DFT results

Calculations on monoclinic C₇H₈Te (space group P2₁, no. 4) with r²SCAN+D3(BJ) yield a density of 2.004 g/cm³, a mean distance to the nearest neighbour of 1.177 Å, a lattice constant a of 5.515 Å, a lattice constant b of 4.849 Å, a lattice constant c of 13.72 Å and a β of the conventional cell of 97.11 °.
Calculations on tetragonal ordered Fe₂Ga₀.₅Al₂.₅ (space group P4/mmm, no. 123) (spins ferromagnetic) with TASK yield a net moment of 0.67 μB per atom.
With r²SCAN, we obtain for V2Pt3 (space group Immm) (-3% biaxial strain in the (100) plane) a longest distance from Pt to its first shell of neighbours of 2.770 Å and a strain normal to the (100) plane of 2.213 %.
Calculations on trigonal ordered In₀.₆₂₅Ga₀.₃₇₅Se (space group P3m1, no. 156) with rev-vdW-DF2 yield a calculated smallest direct gap of 0.265 eV.
Calculations on monoclinic Cs₂RbTl₃I₆ (space group C2/m, no. 12) with GLLB-SC yield a calculated band gap of 5.39 eV.
With GGA-PBEsol, we obtain for cubic InNiSb (space group F4̄3m, no. 216) an elastic constant C44 of 32.49 GPa, a Poisson's ratio (Hill average) of 0.329, a longitudinal speed of sound in a polycrystal of 4.205 km/s, a transverse speed of sound in a polycrystal of 2.125 km/s and an elastic Debye temperature of 262.5 K.
Calculations on trigonal MoSn₃S₂Se₆ (space group P3m1, no. 156) with HSE06 (remark: doubtful: it includes the strain energy of another functional's geometry) yield an energy of formation of -0.32 eV per atom.
Calculations on orthorhombic Zr₂Co₂Li (space group Immm, no. 71) (-3% uniaxial strain along [010]) with LDA yield an energy relative to the unstrained cell of 7.082 meV/atom and a uniaxial stress, positive in tension of -4.848 GPa.
With WC, we obtain for rhombohedral Ti₂Pt₃Rh₃ (space group R3̄m, no. 166) a calculated band gap of 0.00 eV.
Calculations on rhombohedral CuSnO₃ (space group R3̄, no. 148) with LDA yield a net moment of 0.20 μB per atom.
Calculations on monoclinic C₂₀H₈S₂ (space group P2₁/c, no. 14) (at 4 GPa) with rVV10 yield a mean electron mass of 2.73 electron masses.
With r²SCAN+D3(BJ), we obtain for triclinic C₁₀H₄N₂S₂ (space group P1̄, no. 2) (remark: without LO-TO splitting) a top optical phonon of 3217 cm⁻¹.
Calculations on CdPb4Se5 (space group I4/mmm) with HSEsol yield a mean electron mass of 0.21 electron masses.
Calculations on tetragonal Sc₄Sb₂PS (space group P4/mmm, no. 123) with HSE06 yield an elastic constant C33 of 193.1 GPa, an elastic constant C44 of 41.36 GPa, a Poisson's ratio (Hill average) of 0.234, a longitudinal speed of sound in a polycrystal of 5.841 km/s, a transverse speed of sound in a polycrystal of 3.441 km/s and an elastic Debye temperature of 406.1 K.
With OFR2, we obtain for Cr3Si-type V₃Ge (+2.25% shear strain between [001] and [110]) a density of states within about 0.2 eV of the Fermi level of 1.451 states/eV per atom.
Calculations on beta-Mn2V2O7 (space group C2/m) (-0.8% biaxial strain in the (001) plane) with HSE06 yield a lattice constant a of 6.704 Å, a lattice constant b of 8.655 Å, a lattice constant c of 4.976 Å, a density of 3.833 g/cm³, a mean distance to the nearest neighbour of 1.771 Å and a shortest distance from Mn to its first shell of neighbours of 2.111 Å. As measured, Mn2V2O7 (beta, monoclinic, C2/m) has a = 6.713, b = 8.725, c = 4.969 Å (diffraction, on the paper's own axes). As measured, unstrained Mn2V2O7 (thortveitite type, C2/m) has a density of 3.79 g/cm³ (pycnometry).
With GLLB-SC, we obtain for orthorhombic KAg₃ZrSe₂S₂ (space group Cmm2, no. 35) (+3% biaxial strain in the (001) plane, other dimensions held) a hole mass (harmonic mean over directions) of 0.962 m_e.
Calculations on orthorhombic ZrSnSe₄ (space group Imm2, no. 44) with r²SCAN+rVV10 yield a lattice constant a of 3.804 Å, a lattice constant b of 5.617 Å, a lattice constant c of 14.91 Å, a density of 5.480 g/cm³ and a mean distance to the nearest neighbour of 2.594 Å.
With GGA-PBEsol, we obtain for monoclinic Rb₃KCu₂Sb₂ (space group Pm, no. 6) (remark: doubtful) a hole mass (harmonic mean over directions) of 1.859 m_e.
With HSE06, we obtain for rhombohedral ordered Na₀.₈Li₀.₂I (space group R3̄m, no. 166) (+1% biaxial strain in the (11-20) plane) a strain normal to the (11-20) plane of -0.831 %.
Calculations on orthorhombic Ge₂H₆O₂Te (space group Cmcm, no. 63) with HSE03 yield a calculated smallest direct gap of 3.365 eV.
With PBEsol+DMFT, we obtain for hexagonal PtNi₄In (space group P6̄m2, no. 187) a largest lasting moment of a d shell in the paramagnet of 0.271 μB, a largest instantaneous moment of a d shell of 1.034 μB and a mass enhancement of the quasiparticles of 1.840.
Calculations on rhombohedral Ba₃W₂O₉ (space group R3̄m, no. 166) with r²SCAN yield an elastic constant C33 of 168.0 GPa, an elastic constant C44 of 51.65 GPa, a Poisson's ratio (Hill average) of 0.266, a longitudinal speed of sound in a polycrystal of 5.005 km/s, a transverse speed of sound in a polycrystal of 2.828 km/s and an elastic Debye temperature of 386.2 K.
Calculations on cubic Rb₂MgMnF₆ (space group Fm3̄m, no. 225) (spins alternating (111) planes) with GGA-PBEsol yield a largest spin moment on one atom of 4.550 μB and an energy relative to the ferromagnetic start of -1.53 meV per Mn atom.
With MACE-MPA-0 (machine-learned potential), we obtain for rhombohedral MnFe₃Si₄ (space group R3, no. 146) (+1.6% biaxial strain in the (0001) plane) a volume of 11.3 Å³ per atom.
Calculations on RuPd3Ir2Si3 (space group Cm) with optB88-vdW (remark: doubtful: it includes the strain energy of another functional's geometry) yield an energy of formation of -0.42 eV per atom.
Calculations on hexagonal VAu₃ (space group P6₃/mmc, no. 194) with GGA-PBEsol yield a net moment of 0.00 μB per atom.
Calculations on C8H4Cl2N2 (space group C2/c) (at 1 GPa) with rVV10 yield a volume of 11.2 Å³ per atom. Measurements on C8H4Cl2N2 (C2/c) at ambient pressure find a volume of 12.25 Å³/atom (120 K, diffraction).
With GGA-PBEsol, we obtain for monoclinic Co₂IrPd (space group P2₁/m, no. 11) a volume of 12.6 Å³ per atom.
With HSE06, we obtain for orthorhombic ScHfAu₄Si₂ (space group Amm2, no. 38) (-2.4% biaxial strain in the (001) plane) a density of states within about 0.2 eV of the Fermi level of 0.202 states/eV per atom, an energy relative to the unstrained cell of 16.90 meV/atom and a mean in-plane stress, positive in tension of -6.683 GPa.
With HSE06, we obtain for orthorhombic Ru₄Ni₅Pt (space group Amm2, no. 38) (remark: doubtful: it includes the strain energy of another functional's geometry) an energy of formation of 0.23 eV per atom.
Calculations on monoclinic C₂H₄N₂O₂ (space group P2₁/c, no. 14) with vdW-DF-cx yield a hole mass (harmonic mean over directions) of 2.815 m_e.